First-principles data

[LDA] TaPbSe2 in P-6m2, no. 187, -2% uniaxial strain along [11-20]: mean transverse normal strain = 0.399 %
[PET-OMat-S (machine-learned potential)] SnSeTe, 2D sheet: minimum optical phonon frequency ω_min at the Γ point (imaginary modes negative) = -26.48 cm^-1
[PBEsol] CdMgV2O7 in C2: mean atomic volume = 13.1 Å3/atom
[PBEsol] AuGaO3 in C2/c: average of the 4 shortest interatomic distances from the Ga site = 1.973 Å
[r²SCAN] V2MoReSeS7, 2D sheet, on the lattice of W2MoReSeS7 (remark: doubtful): ionisation energy = 5.76 eV
[PBEsol] GaAlO3 in R32, no. 155, +1.5% biaxial strain in the (0001) plane: energy relative to the unstrained structure = 6.091 meV per atom, direction-averaged in-plane stress σ_ip (positive for tension) = 7.315 GPa
[PBE] Co2GeSi in P21, no. 4: mean atomic volume = 11.7 Å3/atom
[WC] CSi3O8 in C2/m: directional harmonic mean hole mass ⟨1/m_h*⟩⁻¹ = 1.563 m_e
[rev-vdW-DF2] Ge4SSe2Te in Pm, no. 6, -2% uniaxial strain along [100]: mean atomic volume = 24.1 Å3/atom
[PBEsol] Ta2O5 (tantala) in Cmmm, no. 65, +2% biaxial strain in the (100) plane, other dimensions held: theoretical lowest direct bandgap = 2.596 eV [measured: unstrained Ta2O5 (Amm2): band gap 4.0 eV (powder, diffuse reflectance)]
[LDA] In2TeS in P21/m (remark: doubtful: the gap is so narrow that the bands may be inverted): electron effective mass = 0.24 m_e
[MACE-MPA-0+D3(BJ) (machine-learned potential)] pyrochlore yttrium hafnate in Fd-3m, no. 227, -2% biaxial strain in the (001) plane: energy relative to the unstrained structure = 12.78 meV per atom, direction-averaged in-plane stress σ_ip (positive for tension) = -8.079 GPa
[PBEsol] YSc2N3 in P-3m1, no. 164, +1.6% uniaxial strain along [1-100] (remark: without LO-TO splitting): top zone-centre optical mode = 606 cm^-1
[PBE] Os in P63/mmc, +3% biaxial strain in the (11-20) plane: mean atomic volume = 14.9 Å3/atom [measured: unstrained Os (P63/mmc): volume 13.98 Å³/atom (diffraction)]
[rigid-ion Morse (force field)] GeTi3O8 in P312, no. 149, -3% uniaxial strain along [0001] (remark: doubtful): mean atomic volume = 22.4 Å3/atom
[PBE] Sr2CuS3 in P-6, no. 174, on the lattice of Ba2CuS3: magnetization M = 0.17 μ_B/atom